MgZn3O4 [Cm, #8], ε_[001] = +3%, uniaxial | DFT-PBEsol | computed direct gap Eg,dir: 1.104 eV [lab value: Mg0.25Zn0.75O (alloy, wurtzite, P63mc): band gap 3.8 eV (film, 300 K, optical absorption)]
beta-HGaO2 | HSE06@PBE | computed direct gap Eg,dir: 5.088 eV [lab value: HGaO2 (α, orthorhombic, Pnma): optical gap 5.27 eV (direct allowed, sol-gel film on quartz annealed at 300 C, UV-VIS absorption)]
In2AlBN4 [Pm, #6] | PBE0@PBE | computed direct gap Eg,dir: 2.437 eV
SnGeSi2O8 [P1, #1] | HSE06@PBE | computed direct gap Eg,dir: 4.929 eV
WMoSe4, isolated sheet | GFN1-xTB (tight binding) | computed direct gap Eg,dir: 1.641 eV
InAlN2 [P3m1, #156] | PBE0@PBE | computed direct gap Eg,dir: 2.381 eV [lab value: Al0.5In0.5N (alloy, wurtzite, P63mc): optical gap 2.56 eV (film, sputtered on sapphire, degenerate n-type 10^20-10^21 cm-3, Burstein-Moss shifted)]
NaC [I41/acd, #142], (001) plane strained biaxially by +0.75% | HSE06@PBE | computed direct gap Eg,dir: 4.759 eV
NaZnF3 [Pnma, #62], (001) plane strained biaxially by +1.5% | HSE06@PBE | computed direct gap Eg,dir: 6.316 eV
KNaZn2F6 [Fm-3m, #225], under 6 GPa | HSE03 | computed direct gap Eg,dir: 5.643 eV
Tl2ClI [Amm2], -4.5% uniaxial strain along [100] | DFT-HSE06 | computed direct gap Eg,dir: 2.432 eV
Sc3InN4 [Cmmm, #65] | DFT (LDA) | computed direct gap Eg,dir: 0.637 eV
LiBGeO4 [I-4, #82], [110], [001] shear strain component = +1.5% | HSE06@PBE | computed direct gap Eg,dir: 6.705 eV
CaGaSnH [P3m1, #156] | DFT-HSE06 | computed direct gap Eg,dir: 1.406 eV
TiSn2S4Se2, isolated sheet | DFT-PBE | computed direct gap Eg,dir: 0.632 eV
tetragonal Ru2Si3 | DFT-HSE06 | computed direct gap Eg,dir: 0.884 eV [lab value: band gap 0.44 eV (tetragonal, high-temperature phase, above 1200 K, high-temperature resistivity)]
scheelite-type AgTcO4, ε_[001] = +1%, uniaxial | DFT-PBE | computed direct gap Eg,dir: 1.881 eV
In2AlPSb2 [Imm2, #44] | LDA+SOC (remark: doubtful: the gap is so narrow that the bands may be crossed or inverted) | computed direct gap Eg,dir: 0.059 eV
RbCl [Pm-3m, #221], ε_[110] = +1.2%, uniaxial | GW (G₀W₀@LDA) | computed direct gap Eg,dir: 7.836 eV [lab value: unstrained RbCl (NaCl structure, Fm-3m): band gap 8.5 eV]
Sn3SiGe5C9 [P31m, #157], (0001) plane strained biaxially by +1% | DFT (LDA) | computed direct gap Eg,dir: 1.933 eV
cubic BaSnO3 | GW (G₀W₀@PBE) | computed direct gap Eg,dir: 1.783 eV [lab value: smallest direct gap 3.5 eV (single crystal, onset of direct absorption, approximate, ellipsometry)]
rhombohedral BaTiO3 [R3m], -0.8% uniaxial strain along [0001] | r²SCANh | computed direct gap Eg,dir: 3.782 eV [lab value: unstrained BaTiO3 (P4mm): smallest direct gap 3.05 eV (298 K, optical absorption)]
CdZn3S4 [P3m1], +1.2% uniaxial strain along [1-100] | DFT-r2SCAN | computed direct gap Eg,dir: 2.060 eV [lab value: Cd0.25Zn0.75S (alloy, P63mc): band gap 3.2 eV (film, optical absorption)]
2H-GaAs, (0001) plane strained biaxially by +1.2% | PBEsol0 | computed direct gap Eg,dir: 1.544 eV [lab value: unstrained GaAs (cubic, F-43m): band gap 1.4 eV (298 K)]
Ga5AlAs6 [Cm, #8], ε_[001] = +1.6%, uniaxial | PBE0@PBE | computed direct gap Eg,dir: 1.751 eV